PBE gives WC-type VC (-1% biaxial strain parallel to (0001)) a calculated E_gap of 0.0 eV. Measurements on unstrained VC (NaCl type, Fm-3m) find a band gap of 0 eV (a metal, no gap). HSE06 gives Al3P2As (space group No. 156) (lattice parameters set to Ga3P2As values) a calculated E_gap of 2.0 eV. GW (G₀W₀@PBE) predicts that ordered Na0.5Li0.5C (space group No. 44) has a calculated E_gap of 5.7 eV. HSE06@PBE predicts that SnGe2O6 (space group No. 21) has a calculated E_gap of 4.4 eV. HSE06+D3(BJ) gives ordered AlTe0.25Se0.25S0.5 (space group No. 156) (-0.75% strain applied along the [1-100] axis) a calculated E_gap of 0.8 eV. r2SCAN predicts that SnSi5 (space group No. 156) has a calculated E_gap of 0.2 eV. r2SCAN gives ordered Al0.75Ga0.25As (space group No. 215) (+3% biaxial strain parallel to (111)) a calculated E_gap of 1.0 eV. As measured, unstrained Al0.75Ga0.25As (alloy, F-43m) has a band gap of 2.0 eV (300 K, indirect, Schottky barrier photoresponse). PBEsol predicts that Ge5Si (space group No. 164) (-3% (0001) biaxial strain, out-of-plane dimension fixed) has a calculated E_gap of 0.0 eV. r²SCANh+D4 predicts that ordered CuInS1.5Se0.5 (space group No. 5) has a calculated E_gap of 0.9 eV. As measured, CuInS1.5Se0.5 (alloy, I-42d) has a band gap of 1.33 eV (film, 295 K, optical transmission). PW91 gives SnSi5C6 (space group No. 156) (at a pressure of 1.5 GPa) a calculated E_gap of 0.7 eV. HSE06@PBE gives ZrSe2 (space group No. 14) a calculated E_gap of 1.1 eV. In the lab, ZrSe2 (P-3m1) shows a band gap of 1.2 eV. PBE0@PBE predicts that a sheet of ZrSn3S8 (+0.75% uniaxial strain in its plane, at right angles to a shortest lattice vector) has a calculated E_gap of 2.3 eV. GFN1-xTB (tight binding) predicts that Si (space group No. 221) (+2% biaxial strain parallel to (111)) has a calculated E_gap of 0.0 eV. When unstrained Si (phase not stated) is measured, the band gap is 1.12 eV (near room temperature). GW (G₀W₀@PBE) gives AlLiCs2H6 (space group No. 225) a calculated E_gap of 4.1 eV. r2SCAN predicts that eitelite MgNa2C2O6 (at a pressure of 2.5 GPa) has a calculated E_gap of 5.3 eV. LDA predicts that As3Sb (space group No. 6) (at a pressure of 0.5 GPa) has a calculated E_gap of 0.0 eV. MS2 gives ScIn3O6 (space group No. 146) a calculated E_gap of 2.2 eV. PBEsol gives A15 V3Ge (space group Pm-3n) (-3% biaxial strain in the (001) plane) a calculated E_gap of 0.0 eV. Measurements on unstrained V3Ge (A15, Pm-3n) find a band gap of 0 eV (a metal, no gap). PBEsol gives a nanosheet of ordered GaSe0.75S0.25 (biaxial in-plane strain ε = -1%) a calculated E_gap of 2.3 eV. rev-vdW-DF2 predicts that Ga2AsCl (space group P-6m2) has a calculated E_gap of 0.0 eV. PBEsol predicts that MgNa2Se2 (space group No. 72) (+1.2% strain applied along the [001] axis) has a calculated E_gap of 2.1 eV. HSE06 gives Sc2YLaO6 (space group No. 146) a calculated E_gap of 5.8 eV. PBEsol gives Fe2AlSi (space group No. 225) a calculated E_gap of 0.0 eV. HSE06@PBE predicts that Mg2CdZnO4 (space group Pm) has a calculated E_gap of 2.7 eV. PBEsol gives a nanosheet of SnCdO2 (lattice parameters set to PbSnO2 values) a calculated E_gap of 1.2 eV. HSE06@PBE predicts that ordered Ge1.5Si1.5N4 (space group No. 6) (-1.2% biaxial strain parallel to (100)) has a calculated E_gap of 4.6 eV. PBEsol predicts that BaPO3 (space group No. 14) (+3% [100] uniaxial strain, lateral dimensions fixed) has a calculated E_gap of 5.0 eV. LDA predicts that Ga3ScO6 (space group No. 8) (+3% (001) biaxial strain, out-of-plane dimension fixed) has a calculated E_gap of 2.4 eV. PBE0@PBE predicts that ordered In0.5Al0.5P0.5As0.5 (space group No. 25) (+1.5% biaxial strain parallel to (001)) has a calculated E_gap of 2.2 eV. PBEsol predicts that WNbAsP3 (space group No. 8) (at a pressure of 4 GPa) has a calculated E_gap of 0.0 eV. HSE06 gives a nanosheet of SbVC2 (biaxial in-plane strain ε = +2.4%) a calculated E_gap of 0.8 eV. PBE+D3(BJ) predicts that In3B5As8 (space group Pm) has a calculated E_gap of 0.0 eV.